DFT results

Cs2W3O9(TeO3) [P63] | PBEsol | bulk modulus B 55 GPa
Co2FeGa [Fm-3m] | r²SCAN | μ_spin(Co) 1.33 μB
Ba3Ho2P4S16 [Pbcn, #60], with r2SCAN cell and atomic positions | r2SCAN with independent particles and HSE06's gap, where absorption reaches 1 per μm (remark: 4f levels left out) | calculated optical band gap energy 3.59 eV
LaB4 [P4/mbm] | optB88-vdW | enthalpy of formation -0.59 eV atom⁻¹
cerium tritelluride [Cmcm, #63] | revPBE (remark: it relaxed far from the starting structure; in its own antiferromagnetic order) | net magnetization 0.00 μB/atom
L12 TiRh3 | HSE06 | Debye temperature 524 K; vs expt.: Debye temperature 526 K (calorimetric)
MgCu2-type lanthanum dialuminide | MS2 | single-crystal elastic constant C33 150 GPa | single-crystal elastic constant C44 42.4 GPa | single-crystal elastic constant C66 42.4 GPa
CsLu7S11 [Cmce], on the r2SCAN+rVV10 structure | HISS | calculated bandgap energy 3.22 eV
Ni2ZrAl [Fm-3m] | LAK | enthalpy of formation -0.55 eV atom⁻¹
monazite samarium phosphate | revPBE+D3 | average volume per atom 12.0 Å^3/atom; vs expt.: volume 11.85 Å³/atom (diffraction)
magnesium oxide [Fm-3m, #225] | AM05 | single-crystal elastic constant C33 284 GPa | single-crystal elastic constant C44 144 GPa | single-crystal elastic constant C66 144 GPa; vs expt.: C44 155.8 GPa (293 K)
PtSe2 [P-3m1] | RPBE (remark: it relaxed far from the starting structure; the highest polar mode's) | TO phonon frequency at Γ 219 1/cm